With mBEEF, we obtain for AlSc$_{3}$ (Pm$\bar{3}$m) a mean atomic volume of 21.8 Å³ per atom. With WC, we obtain for Sc$_{4}$PSe$_{3}$ (Pm$\bar{3}$m) (+2% equibiaxial strain in (111)) a mean atomic volume of 19.6 Å³ per atom. As measured, unstrained V2Ta (Fd-3m) has a volume of 15.29 Å³/atom (diffraction). With r²SCAN, we obtain for V$_{2}$Ta Laves phase (Fd$\bar{3}$m) (-0.8% equibiaxial strain in (111)) a mean atomic volume of 14.9 Å³ per atom. In the lab, unstrained SiO2 (P3221) shows a volume of 12.56 Å³/atom (diffraction). With GGA-PBEsol, we obtain for β-cristobalite SiO$_{2}$ (I$\bar{4}$2d) (+4.5% equibiaxial strain in (110)) a mean atomic volume of 16.5 Å³ per atom. Calculations on Hf$_{2}$MgC (P6$_{3}$/mmc) with MACE-MPA-0 (machine-learned potential) yield a mean atomic volume of 17.9 Å³ per atom. Calculations on Hf$_{2}$C (Fd$\bar{3}$m) with MS-PBEl yield a mean atomic volume of 16.3 Å³ per atom. Experiment gives unstrained TiSi2 (Fddd) a volume of 14.14 Å³/atom (diffraction). With MACE-MPA-0 (machine-learned potential), we obtain for C54 TiSi$_{2}$ (Fddd) (+1.2% uniaxial strain parallel to [100]) a mean atomic volume of 14.1 Å³ per atom. Calculations on NiPt2 (I4/mmm) with HSEsol yield a mean atomic volume of 13.7 Å³ per atom. Calculations on CoIrMoW (Pmmm) with SevenNet-l3i5 (machine-learned potential) yield a mean atomic volume of 14.3 Å³ per atom. As measured, Se (R-3) at ambient pressure has a volume of 27.51 Å³/atom (diffraction). Calculations on rhombohedral Se (R$\bar{3}$) (at p = 2 GPa) with rVV10 yield a mean atomic volume of 25.3 Å³ per atom. With MS1, we obtain for PdFe$_{4}$Hf (F$\bar{4}$3m) a mean atomic volume of 13.2 Å³ per atom. With GFN1-xTB (tight binding), we obtain for InGaP2 (P3m1) (at 1.5 GPa) a mean atomic volume of 23.6 Å³ per atom. With HSE, we obtain for CaSnS3 (R-3c) a mean atomic volume of 22.9 Å³ per atom. With r²SCAN, we obtain for In2NP (P3m1) a mean atomic volume of 20.3 Å³ per atom. With rigid-ion Morse (force field), we obtain for Zn$_{2}$MgO$_{3}$ (I4/mmm) (+1.6% equibiaxial strain in (001)) a mean atomic volume of 9.4 Å³ per atom. Experiment gives PtYSb (F-43m) a volume of 23.05 Å³/atom (diffraction). With PET-OMAD-S (machine-learned potential), we obtain for PtYSb (F$\bar{4}$3m) a mean atomic volume of 23.2 Å³ per atom. Measurements on KTaO3 (Pm-3m) find a volume of 12.69 Å³/atom (298 K, diffraction). Calculations on KTaO3 (Cmmm) with r²SCAN yield a mean atomic volume of 13.4 Å³ per atom. Calculations on ordered In$_{0.8}$Al$_{0.2}$P (I$\bar{4}$) with GGA-PBEsol yield a mean atomic volume of 24.3 Å³ per atom. With GGA-PBEsol, we obtain for AuLi$_{3}$Se$_{2}$ (R$\bar{3}$c) a mean atomic volume of 19.1 Å³ per atom. Experimentally, unstrained CeRbS2 (R-3m) has a volume of 29.77 Å³/atom (293 K, diffraction). With MACE-MPA-0 (machine-learned potential), we obtain for CeRbS$_{2}$ (R$\bar{3}$m) (+2.4% uniaxial strain parallel to [1$\bar{1}$00]) a mean atomic volume of 30.4 Å³ per atom. Calculations on GaSeF (C2/m) with r²SCAN+D3(BJ) yield a mean atomic volume of 19.3 Å³ per atom. With r²SCAN, we obtain for Al$_{4}$CS$_{4}$ (Cmc2$_{1}$) a mean atomic volume of 19.8 Å³ per atom. When unstrained FeNi (P4/mmm) is measured, the volume is 11.49 Å³/atom (diffraction). With HSE03, we obtain for L10 FeNi (+1.5% equibiaxial strain in (110)) a mean atomic volume of 12.1 Å³ per atom. As measured, Ag (Fm-3m) has a volume of 16.87 Å³/atom (diffraction). With PET-MAD-S 1.6 (machine-learned potential), we obtain for Ag a mean atomic volume of 17.5 Å³ per atom.